Calculated properties

## CuPt-ordered GaP₀.₅As₀.₅ (#160)
PET-OMAD-S (machine-learned potential) results
volume: 21.4 Å³ per atom

## 4H-NbSe₂ (#187)
r²SCAN+D3(BJ) results
calculated band gap: 0.00 eV
experiment: band gap 0 eV (a metal, no gap)

## Sc₁₀InGaN₁₂ (#12)
revTPSS results
remark: doubtful: it includes the strain energy of another functional's geometry
E_mix (ref. Sc₅InN₆ and Sc₅GaN₆, both P2/m): 3.153 meV/atom

## wurtzite BP (#186), (10-10) face, film thickness 11.0 Å
PBE+D3(BJ) results
remark: doubtful: it includes the strain energy of another functional's geometry
surface energy per unit area: 1.92 J m⁻²

## KBBF (KBe₂BO₃F₂), Ge atom occupying a B lattice site, substitution level 1/4
DFT (PBE) results
cell length a: 4.529 angstrom
c-axis lattice parameter: 19.52 angstrom
average distance from the dopant site to its 3 nearest neighbors: 1.782 angstrom
relative change in volume per atom: 3.344 %

## FeCoNiAl (P4mm), (110) surface, 8.1 Å film
DFT (PBE) results
DOS near E_F (about ±0.2 eV): 0.565 states/eV per atom
spin polarization ratio near the Fermi energy: -32.74 %
largest local magnetic moment (spin contribution): 2.861 μB

## ordered Hg₀.₅Zn₀.₅S₀.₅Se₀.₅ (#156), neutral Zn vacancy (next to 3 S and 1 Se), 32-atom simulation cell, with respect to the elemental phases
r²SCAN+rVV10 results
energy of formation: 3.38 eV

## ordered Hf₂Al₀.₂₅Ga₀.₇₅ (#89)
RPBE results
remark: doubtful: it includes the strain energy of another functional's geometry
ΔE_f: -0.34 eV/atom

## 2H-SnS2 (P-3m1), Sb substituting for Sn, 1 in 9
PBE+D3 results
remark: doubtful
M_tot per cell: 0.316 μB
largest local magnetic moment (spin contribution): 0.042 μB

## SnCN2H5I2Br (Pm)
PET-MAD-S 1.6 (machine-learned potential) results
ΔE_f: -0.45 eV/atom

## CdAs2 (I4122)
PET-OMat-S+D3(BJ) (machine-learned potential) results
G_H: 17.47 GPa
E_VRH: 45.87 GPa
second-order elastic constant C11: 43.34 GPa
second-order elastic constant C12: 34.30 GPa
second-order elastic constant C13: 36.34 GPa
second-order elastic constant C33: 86.63 GPa

## ordered GaP₀.₂As₀.₄Sb₀.₄ (#160)
DFT-LDA results
calculated band gap: 0.00 eV

## TlSbTe₂ (#166), (11-20) face, film thickness 6.7 Å
SevenNet-l3i5 (machine-learned potential) results
surface energy per unit area: 0.34 J m⁻²

## ordered Hf₀.₅Zr₀.₅O₂ (#12)
DFT (PBEsol) results
remark: doubtful: it includes the strain energy of another functional's geometry
ΔE_f: -3.60 eV/atom

## KAgSb₂S₄ (#5)
DFT (PBEsol) results
m_h* (harmonic average over directions): 0.364 m₀
highest zone-center phonon frequency of the computed cell: 320.4 cm^-1

## Lu₂VAsS₈ (#119)
SevenNet-0 (machine-learned potential) results
compression modulus: 41 GPa